First-principles data

(101̄1)-oriented Pt2 Sn3 surface (R3̄c, rhombohedral), 5.6 Å film by SG4 → work function 4.37 eV
scheelite-type barium tungsten oxide (I4₁/a, tetragonal), sodium replacing tungsten, 1 in 8 by PBEsol → net spin moment of the cell 5 μB, largest spin moment on one atom 0.673 μB
V1 W8 (I4/mmm, tetragonal) by BEEF-vdW → density of states within about 0.2 eV of the Fermi level 0.420 states/eV per atom
alpha-uranyl oxide (P3̄m1, trigonal), neutral hydrogen interstitial defect, 36-atom cell by DD-r²SCANH → theoretical widest gap near the Fermi level 1.962 eV, theoretical gap between filled and empty levels 0.836 eV, net spin moment of the cell 1 μB, largest spin moment on one atom 0.889 μB; vs expt.: UO3 (P-3m1): band gap 2.26 eV (film, UV-vis spectroscopy)
Ca2 Cu1 Ga4 Pt3 (P4̄m2, tetragonal), silver replacing copper, 1 in 4 by PBEsol → substitution energy -0.03 eV
Cu2 S3 Zr1 (P2₁/m, monoclinic), 2D sheet, 2 layers by HISS (remark: doubtful: the cells may differ in a second way, such as a distortion that only some of them made, so their differences needn't come from the stated change) → theoretical smallest direct gap 1.761 eV
(112̄0)-oriented Ag1 Co1 Ru2 surface (P3m1, trigonal), 8.1 Å film by AM05 → net magnetic moment 0.40 μB/atom
Ba2Ca3Ag2 (C2/m), (110) surface, 12.6 Å film by r²SCAN+SOC → density of states within about 0.2 eV of the Fermi level 0.957 states/eV per atom